{"compound": "hexagonal AuIn", "space_group": "P6_3/mmc", "method": "PBEsol", "remark": "without LO-TO splitting", "highest phonon wavenumber at q = 0 (without LO–TO splitting) [cm⁻¹]": 157}
{"compound": "HfSiO4", "space_group": "I41/amd", "observed": "thermal conductivity = 11 W/(m K) (polycrystal, 295 K), thermal conductivity = 13.3 W/(m K) (polycrystal, 97.6% dense, 303 K, laser flash and hot disk)", "method": "PET-OMat-S+D3(BJ) (machine-learned potential)", "mean κ_lat (T = 300 K) [W/(m·K)]": 18.35, "basal-plane (⊥ c) lattice thermal conductivity at room temperature [W/(m·K)]": 17.35, "c-axis κ_lat at room temperature [W/(m·K)]": 20.35, "κl,avg (300 K, no isotope scattering) [W/(m·K)]": 18.48}
{"compound": "rhombohedral AuLa2Rh3", "space_group": "R-3m", "method": "HSE06", "cell volume per atom [Å³ per atom]": 19.3}
{"compound": "hexagonal CuSnTa", "space_group": "P6_3/mmc", "method": "HISS", "theoretical band-gap energy [eV]": 0.00}
{"compound": "monoclinic CrCuTe4", "space_group": "P2/m", "method": "r²SCAN", "enthalpy of formation [eV per atom]": -0.21}
{"compound": "hexagonal diamond Sn", "method": "PBEsol+D3", "D(E) averaged from about 0.2 eV below to about 0.2 eV above EF [states/eV per atom]": 0.046}
{"compound": "rhombohedral B3Re", "space_group": "R-3m", "method": "MACE-MPA-0 (machine-learned potential)", "cell volume per atom [Å³ per atom]": 8.9}
{"compound": "FeRuRh10", "space_group": "C2/m", "method": "PET-OMat-S (machine-learned potential)", "remark": "not the ground state", "bulk modulus B0 [GPa]": 208}
{"compound": "hexagonal C4Ti3Zr", "space_group": "P-6m2", "system": "using the Hf3ZrC4 cell parameters", "method": "r²SCAN", "D(E) averaged from about 0.2 eV below to about 0.2 eV above EF [states/eV per atom]": 0.218}
{"compound": "orthorhombic Co2Gd2GeSi5", "space_group": "Amm2", "method": "PBEsol", "enthalpy of formation [eV per atom]": -0.76}
{"compound": "Ni2Ta4S7O5", "space_group": "Amm2", "method": "MGGAC", "net spin moment [μB per atom]": 0.09}
{"compound": "tetragonal AgPdSn4", "space_group": "P4/mmm", "method": "mBEEF", "D(E) averaged from about 0.2 eV below to about 0.2 eV above EF [states/eV per atom]": 0.370}